First-principles data

When hexagonal close-packed La (biaxially strained by -2.25% in the (10-10) plane, cell otherwise fixed) is calculated with PBEsol+SOC (remark: doubtful), the average electron speed at the Fermi level is 3.028 10⁵ m/s.
We ran DFT (PBEsol) on LiBGeO4 in I-4 (at 6 GPa) and found that its frequency of the lowest Γ-point optical mode (negative values denote imaginary frequencies) is 237.7 cm⁻¹, its mean phonon thermal conductivity κph at a temperature of 300 K is 24.25 W m⁻¹ K⁻¹, its lattice thermal conductivity κ⊥ (normal to c) at room temperature is 24.05 W m⁻¹ K⁻¹, its κL along the c axis at room temperature is 24.63 W m⁻¹ K⁻¹ and its orientation-averaged phonon thermal conductivity at room temperature for isotopically pure material is 25.22 W m⁻¹ K⁻¹.
When TaN in P-62m is calculated with DFT (PBEsol), the ρλ along the c-axis is 36.55 10⁻¹⁶ Ω m².
When BaB6 in Pm-3m is calculated with DFT (PBE), the polycrystalline shear modulus in the Voigt-Reuss-Hill approximation is 130.2 GPa, the isotropic Young's modulus in the Voigt–Reuss–Hill (VRH) scheme is 300.5 GPa, the second-order elastic constant C11 is 381.5 GPa, the second-order elastic constant C12 is 26.49 GPa, the second-order elastic constant C44 is 105.6 GPa and the Poisson's ratio νH in the Hill approximation is 0.154. In the lab, it shows a Young's modulus of 385 GPa (298 K).
When HfPdPb in F-43m is calculated with PET-OMAD-S (machine-learned potential), the polycrystalline shear modulus in the Voigt-Reuss-Hill approximation is 45.06 GPa, the isotropic Young's modulus in the Voigt–Reuss–Hill (VRH) scheme is 119.2 GPa, the second-order elastic constant C11 is 162.6 GPa, the second-order elastic constant C12 is 86.45 GPa, the second-order elastic constant C44 is 50.43 GPa and the Poisson's ratio νH in the Hill approximation is 0.322.
When LaRh2Si2 in I4/mmm is calculated with r2SCAN meta-GGA, the electronic DOS in a window of about ±0.2 eV centered on the Fermi energy is 0.479 states/eV per atom, the free-carrier plasma energy averaged over all directions is 4.087 eV, the unscreened plasma energy in the basal plane is 3.451 eV, the free-carrier plasma energy in the c direction is 5.128 eV, the directionally averaged resistivity–mean free path product is 15.46 10⁻¹⁶ Ω m² and the ab-plane ρ × λ is 19.24 10⁻¹⁶ Ω m².
We ran DFT (PBEsol) on δ-HAlO2 in Pmn21 (+3% (001) biaxial strain) and found that its longitudinal sound speed in the polycrystalline material is 9.637 km s⁻¹, its transverse elastic wave velocity in the polycrystal is 6.157 km s⁻¹ and its elastic-constant Debye temperature TD is 1038 K. Experiment gives unstrained HAlO2 (Pmn21) a longitudinal speed of sound of 10.04 km/s (single crystal, 295 K, Brillouin scattering) and a transverse speed of sound of 6.41 km/s (single crystal, 295 K, Brillouin scattering).
When BN in Fmm2 is calculated with DFT-LDA, the mean atomic volume is 8.7 Å³/atom. Measurements on BN (F-43m) find a volume of 5.91 Å³/atom (diffraction).